First-principles data

At the PBEsol level, ordered SnSb0.5As0.5 [P4/mmm] shows a highest zone-centre vibration of the computed cell of 153.8 cm⁻¹.
At the PBEsol level, cubic GaSb (at 8 GPa) shows a volume of 25.4 Å³/atom.
At the PET-MAD-S 1.6 (machine-learned potential) level, PbZnSe2 [P-4m2] (remark: without LO-TO splitting) shows a top optical phonon of 172 cm-1.
According to PBEsol, Sb2AlP3 [I-4m2] has a volume of 24.8 Å³/atom.
According to r2SCAN, rock-salt MgS [Fm-3m] (-3% uniaxial strain along [110]) has a volume of 17.2 Å³/atom. Experiment gives unstrained MgS (Fm-3m) a volume of 17.61 Å³/atom (diffraction).
According to PBE, D022 TiAl3 has a volume of 16.0 Å³/atom.
According to PET-OMAD-S (machine-learned potential), RuIr [P-6m2] has an elastic constant C44 of 164.0 GPa, a Poisson's ratio (Hill average) of 0.266, a longitudinal speed of sound in a polycrystal of 5.865 km/s, a transverse speed of sound in a polycrystal of 3.313 km/s and an elastic Debye temperature of 458.9 K.
According to PBEsol, hcp Zn has a bulk modulus of 87 GPa. When it is measured, the bulk modulus is 70 GPa (treated as isotropic).